With DFT-PBEsol, we obtain for MgHgPb2As3P [P1] a calculated band gap of 0.00 eV.
Calculations on BaCa2PSb [P4mm] with DFT-HSE06 yield a calculated band gap of 2.22 eV.
When TiO2 (Pbcn) is measured, the band gap is 3.18 eV (powder, nanostructure, valence-loss EELS and UV-VIS diffuse reflectance). With GFN1-xTB (tight binding), we obtain for TiO2-II [Pbcn] (+1.2% uniaxial strain along [010]) a calculated band gap of 2.06 eV.
Calculations on BaSr2NiO4 [C2/c] with r2SCAN+rVV10 yield a calculated band gap of 1.10 eV.
Calculations on ScPtZn [Cmcm] with DFT-r2SCAN yield a calculated band gap of 0.00 eV.
With Hartree-Fock+SOC, we obtain for barium metasilicate (BaSiO3) [P212121] a calculated band gap of 14.50 eV.
With AM05, we obtain for In3Ga2As5 [R3m] ((0001) biaxial strain, ε = +1.5%) (remark: doubtful: the gap is so narrow that the bands may be crossed or inverted) a calculated band gap of 0.03 eV.
With DFT-HSE06, we obtain for V4ZnC2P [P-6m2] a calculated band gap of 0.00 eV.
With GW (G₀W₀@r2SCAN), we obtain for LaCuSeTe [R-3m] a calculated band gap of 1.08 eV.
With r2SCAN+D3(BJ), we obtain for Zn2SeCl2 [P-3m1] (on the lattice of Zn2SCl2) a calculated band gap of 0.83 eV.
Calculations on Zn4SnSe5 [I4/mmm] (in the Cd4SnSe5 lattice) with DFT-HSE06 yield a calculated band gap of 0.00 eV.
With DFT-HSE06, we obtain for LiZrPtGa [F-43m] ((001) biaxial strain, ε = +1.5%) a calculated band gap of 1.73 eV.
With HISS, we obtain for In5P2Bi3 [I-4m2] a calculated band gap of 0.00 eV.
With DFT-HSE06, we obtain for CuNi4AlP [P4/mmm] a calculated band gap of 0.00 eV.
With DFT-r2SCAN, we obtain for MgCd2SnO4 [R3m] a calculated band gap of 0.00 eV.
With AM05, we obtain for InGaAl2SbAs3 [Cm] a calculated band gap of 0.25 eV.
With evGW0@r2SCAN, we obtain for CaGa2As2O7 [R32] a calculated band gap of 6.56 eV.
With DFT-HSE06, we obtain for Li5Pt [P-62m] a calculated band gap of 0.00 eV.
Calculations on CaSnSb2O8 [Cmmm] with DD-RSH-CAM yield a calculated band gap of 4.19 eV.
Calculations on MgZn2S3 [I-4m2] with r2SCAN0 yield a calculated band gap of 4.65 eV.
Calculations on AgCu2AsS4 [Pmn21] with MGGAC yield a calculated band gap of 0.69 eV.
Calculations on La4BiSbO4 [Cmmm] with HISS yield a calculated band gap of 0.00 eV.
With r2SCAN+D3(BJ), we obtain for In3GaSb4 [P-4m2] a calculated band gap of 0.00 eV.
Calculations on Ta2MoPd [P4/mmm] with LDA (VWN) yield a calculated band gap of 0.00 eV.